Compound & Symmetry & System & Theory & Result & expt. \\
\hline
Zr$_2$N$_2$S & P6$_3$/mmc, No. 194 & - & DFT-PBEsol & cell parameter a 3.594 Å; c-axis length 12.71 Å; crystal density 5.663 g/cm3; mean nearest-neighbour distance 2.256 Å & a = 3.611, c = 12.818 Å (diffraction) \\
Ni5AuSn2 & Amm2 & at 5 GPa & DFT-PBEsol & cell parameter a 4.273 Å; cell parameter along the b axis 5.428 Å; c-axis length 9.017 Å; crystal density 11.56 g/cm3; mean nearest-neighbour distance 2.548 Å; mean distance d$_{avg}$ of the 12 nearest atoms from the Au site 2.660 Å & - \\
EuCrC$_3$ & Pmma, No. 51 & - & PBE+U & cell parameter a 5.479 Å; cell parameter along the b axis 4.893 Å; c-axis length 5.635 Å & - \\
MoAg & Cmmm, No. 65 & (001) biaxial strain, ε = +1.6% & DFT-PBEsol & cell parameter a 3.457 Å; cell parameter along the b axis 4.080 Å; c-axis length 4.544 Å; crystal density 10.56 g/cm3; mean nearest-neighbour distance 2.674 Å; shortest bond length from Mo to its first coordination sphere 2.674 Å & - \\
HgZnSTe & R3m, No. 160 & - & DFT-r2SCAN & cell parameter a 4.205 Å; c-axis length 21.27 Å; crystal density 6.509 g/cm3; mean nearest-neighbour distance 2.540 Å & - \\
CoNiSi2 & Pmn21 & - & DFT-PBE & cell parameter a 3.159 Å; cell parameter along the b axis 5.222 Å; c-axis length 5.800 Å; crystal density 6.032 g/cm3; mean nearest-neighbour distance 2.278 Å; shortest bond length from Co to its first coordination sphere 2.292 Å & - \\
In2AlAs2Sb & P3m1 & - & DFT-r2SCAN & cell parameter a 4.318 Å; c-axis length 10.67 Å; crystal density 5.092 g/cm3; mean nearest-neighbour distance 2.622 Å & - \\
Hf2ZrTiO8 & Pmm2 & - & DFT (LDA) & cell parameter a 3.495 Å; cell parameter along the b axis 3.496 Å; c-axis length 10.14 Å; crystal density 8.366 g/cm3; mean nearest-neighbour distance 2.015 Å & - \\
Ga$_2$PAs & Cm, No. 8 & (001) biaxial strain, ε = +4.5% & DFT-PBE & cell parameter a 13.78 Å; cell parameter along the b axis 4.156 Å; c-axis length 6.739 Å; crystal density 4.319 g/cm3; mean nearest-neighbour distance 2.448 Å; shortest bond length from As to its first coordination sphere 2.499 Å & - \\
WMo$_3$Te$_8$ & Imm2, No. 44 & uniaxial strain ε = -2.4% along [010] & rev-vdW-DF2 & cell parameter a 3.543 Å; cell parameter along the b axis 27.46 Å; c-axis length 6.137 Å; crystal density 8.301 g/cm3; mean nearest-neighbour distance 2.730 Å; shortest bond length from W to its first coordination sphere 2.731 Å & - \\
GeSi5 & I-4m2 & at 4 GPa & DFT-PBEsol & cell parameter a 3.817 Å; c-axis length 16.16 Å; crystal density 3.004 g/cm3; mean nearest-neighbour distance 2.330 Å; shortest bond length from Ge to its first coordination sphere 2.356 Å; distance from germanium to the furthest atom in its first coordination sphere 2.356 Å & - \\
AgBiO$_2$ & P6$_3$/mmc, No. 194 & - & DFT-PBE & cell parameter a 3.696 Å; c-axis length 12.81 Å; crystal density 7.642 g/cm3; mean nearest-neighbour distance 2.158 Å & - \\
ScInN$_2$ & R$\bar{3}$m, No. 166 & (0001) biaxial strain, ε = +2% & DFT-PBEsol & cell parameter a 3.317 Å; c-axis length 15.39 Å; crystal density 6.379 g/cm3; mean nearest-neighbour distance 2.287 Å; shortest bond length from N to its first coordination sphere 2.268 Å; distance from nitrogen to the furthest atom in its first coordination sphere 2.343 Å & - \\
Li2MnV3O8 & R3m & - & DFT-PBE & cell parameter a 5.795 Å; c-axis length 14.81 Å; crystal density 4.044 g/cm3; mean nearest-neighbour distance 1.947 Å; shortest bond length from V to its first coordination sphere 1.895 Å; distance from vanadium to the furthest atom in its first coordination sphere 2.066 Å & - \\
HfGeO$_4$ & P321, No. 150 & under 0.5 GPa pressure & DFT-r2SCAN & cell parameter a 5.359 Å; c-axis length 10.09 Å; crystal density 4.168 g/cm3; mean nearest-neighbour distance 1.815 Å; mean distance d$_{avg}$ of the 4 nearest atoms from the Hf site 1.928 Å & - \\
Ti$_3$Ta$_3$Al$_2$C$_4$ & P3m1, No. 156 & - & DFT-PBE & cell parameter a 3.097 Å; c-axis length 18.77 Å; crystal density 8.396 g/cm3; mean nearest-neighbour distance 2.267 Å & - \\